First-principles data

DFT-LDA predicts that ordered Hf0.25Zr0.75Se2 in C222, No. 21 has a calculated band gap of 0.0 eV.
DFT-LDA gives Cu2S in Pn-3m, No. 224 (-3% biaxial strain parallel to (001)) a calculated band gap of 1.0 eV. As measured, unstrained Cu2S (γ) has a band gap of 1.26 eV (80 K, indirect, converted from CdS, transmission and reflection).
DFT-LDA gives In2AlAs2Sb in P3m1, No. 156 a calculated band gap of 0.0 eV.
HSE06@PBE gives Cs6O2ICl in P-6m2 a calculated band gap of 3.2 eV.
DFT-LDA predicts that Ge2ZrSiO6 in Pmm2, No. 25 has a calculated band gap of 1.6 eV.
HSE06 hybrid DFT predicts that CsMnSb in P4/nmm, No. 129 has a calculated band gap of 1.5 eV.
TPSS predicts that ordered Cs0.5Rb0.5InBr0.5Cl2.5 in Imm2, No. 44 has a calculated band gap of 1.2 eV.
GGA-PBE gives In4GaAs2Bi3 in I-4m2, No. 119 a calculated band gap of 0.0 eV.
HSE06@PBE gives chalcopyrite ZnGeP2 in I-42d, No. 122 a calculated band gap of 1.9 eV. Experiment gives it a band gap of 2.05 eV (experimental pseudodirect gap quoted from Landolt-Börnstein).
B3LYP gives cubic SrTiO3 in Pm-3m, No. 221 (uniaxial ε_[001] = -1.5%, ε⊥ = 0) a calculated band gap of 3.6 eV. Measurements on unstrained SrTiO3 (perovskite, Pm-3m) find a band gap of 3.25 eV (ellipsometry).
r2SCAN+rVV10 gives ordered TlI0.5Br0.5 in P4/mmm, No. 123 a calculated band gap of 1.8 eV.
PBE0@PBE gives Ag3TaSb2O9 in P-3m1, No. 164 (keeping the Na3TaSb2O9 lattice) a calculated band gap of 4.0 eV.
r2SCAN meta-GGA predicts that Fe4CdB4Pb in Cmmm, No. 65 has a calculated band gap of 0.0 eV.
GW (G₀W₀@PBE) gives ordered W0.5Mo0.5Se2 in P-6m2, No. 187 (remark: doubtful) a calculated band gap of 1.3 eV. When W0.5Mo0.5Se2 (monolayer, P63/mmc) is measured, the optical gap is 1.57 eV (monolayer, 300 K, photoluminescence).
r2SCAN meta-GGA predicts that Nb3PtSi4 in Pm, No. 6 has a calculated band gap of 0.0 eV.
BLYP gives LaAl3C3 in P63/mmc, No. 194 (under 6 GPa) a calculated band gap of 0.0 eV.